DFT results

Formula, Symmetry, System, Functional, Remark, Result, lab value
In13C2, #166, -, GGA-PBEsol, -, ΔHf 0.44 eV/atom, -
VAu4, #12, (001) in-plane biaxial strain of -0.8%, HSE, -, atomic volume 17.1 A^3/atom, -
Ni2CuIn, Fm-3m, -, RPA@r2SCAN, -, ΔHf -0.08 eV/atom, -
ZnAlSbSe, #160, -, GGA-PBEsol, -, atomic volume 26.0 A^3/atom, -
Ru6PtNi2, #164, 1.5 GPa, GGA-PBEsol, -, atomic volume 13.0 A^3/atom, -
LaY2RhPd2Sn3, Amm2, -, MACE-MPA-0 (machine-learned potential), -, atomic volume 22.8 A^3/atom, -
Ba3ZnAs2O, P4/mmm, at 2 GPa, HSE, -, computed min. direct gap 1.008 eV; median of the optical transition energies 5.042 eV, -
orthoenstatite magnesium metasilicate, -, sheared by +3% between the [010] and [001] axes, rigid-ion Morse (force field), -, E(ε) − E(0) 1.624 meV per atom; τ_shear 1.610 GPa, -
C26H18N4Ni, #36, -, HSE, -, computed min. direct gap 2.227 eV; hole effective mass (harmonic mean over directions) 2.380 mₑ, -
Sc2Ti2WAl3, I-4m2, -, PET-OMat-S (machine-learned potential), -, G_VRH 42.90 GPa; VRH Young's modulus 113.4 GPa; C11 199.2 GPa; C12 27.57 GPa; C13 93.34 GPa; C33 126.7 GPa, -
CaHgZnSi2, #119, -, HSE, -, atomic volume 20.1 A^3/atom, -
CsRb2CdF5, #71, "ε_biax = -2.25% in the (100) plane, all other strains zero", r²SCAN, doubtful, hole effective mass (harmonic mean over directions) 1.915 mₑ, -
Cu2Ga2S3Te, #5, -, GGA-PBEsol, -, atomic volume 20.2 A^3/atom, -
C22F14 (perfluoropentacene), #12, 4 GPa, HSE06+D3, -, computed min. direct gap 3.054 eV, "C22F14 (P21/c): optical gap 1.78 eV (film, spectroscopic ellipsometry)"
SnSe2 (tin(IV) selenide), #166, -, vdW-DF-cx, -, DOS near EF (about ±0.2 eV) 0.225 states/eV per atom; average electron speed at the Fermi level 3.095 10⁵ m/s, -
C7H8As2O2, #9, -, r2SCAN+D3(BJ), -, computed bandgap energy 1.04 eV, -
Pb2Zn2SeTe3, #115, 3 GPa, EV93, doubtful: so small a gap may close between the k-points, strong-absorption edge at α = 10 × 10⁴ cm⁻¹ 1.875 eV; optical reflectivity at a wavelength of 589 nm 38.30 %; 589 nm refractive index 3.969; imaginary part of the refractive index at 589 nm 1.020; 193 nm refractive index 1.465; imaginary part of the refractive index at 193 nm 1.811, -
ZrCoNi2Al4, #123, -, PET-OMat-S (machine-learned potential), -, G_VRH 67.75 GPa; VRH Young's modulus 173.8 GPa; C11 228.0 GPa; C12 78.17 GPa; C13 97.65 GPa; C33 195.9 GPa, -
HfTiV2Pd12, #139, -, GGA-PBEsol, -, total magnetic moment per atom 0.16 μB per atom, -
TiSn2TaSe3S5, Pm, -, MS-PBEl, doubtful: it includes the strain energy of another functional's geometry, ΔHf -0.63 eV/atom, -
Cr7Ga3, #12, -, PBEsol+DMFT, -, computed bandgap energy 0.00 eV, -
HfZr2S2Te3Se, P1, -, r2SCAN+D3(BJ), -, DOS near EF (about ±0.4 eV) 0.170 states/eV per atom; energy difference ΔE with respect to the Cm arrangement having 44% dissimilar-atom pairs -5.321 meV per atom, -
MnCo2Ni5, #65, -, MACE-MPA-0 (machine-learned potential), -, ΔHf -0.01 eV/atom, -
LaGaAsBi, #20, 0.5 GPa, PET-OMat-S (machine-learned potential), -, atomic volume 26.8 A^3/atom, -
Ge4SnSe2Te3, #160, -, HSE, -, computed bandgap energy 0.42 eV, -
RbKCdTe, #216, -, HSE, -, computed min. direct gap 1.957 eV; hole effective mass (harmonic mean over directions) 0.448 mₑ; G_VRH 7.88 GPa; VRH Young's modulus 19.81 GPa; C11 21.46 GPa; C12 9.69 GPa, -
HfZrVTe6, #8, NSP calculation, r²SCAN, -, DOS near EF (about ±0.4 eV) 0.664 states/eV per atom, -
γ-bismuth pyrostannate, -, uniaxial strain ε = +1% along [110], r²SCAN, -, computed min. direct gap 3.428 eV, -
Mo2SSe3, P3m1, -1.5% biaxial strain in the (0001) plane, PET-OMat-S+D3(BJ) (machine-learned potential), -, atomic volume 18.7 A^3/atom, -
Mo3S2Te4, #156, 3 GPa, r2SCAN+D3(BJ), -, lattice parameter a 3.360 Å; unit-cell edge length c 20.18 Å; density 7.261 g/cm3; average distance from each atom to its closest neighbor 2.604 Å; d_min(Te–first shell) 2.684 Å; distance from tellurium to the furthest atom in its first coordination sphere 2.685 Å, -
TlMnOSe, #129, -, BEEF-vdW, -, DOS near EF (about ±0.2 eV) 0.509 states/eV per atom; spin polarization near EF 79.07 %; largest single-site spin moment (m_max) 3.943 μB, -
cubic perovskite BaSiO3, Pm-3m, -, rigid-ion Morse (force field), -, atomic volume 11.3 A^3/atom, -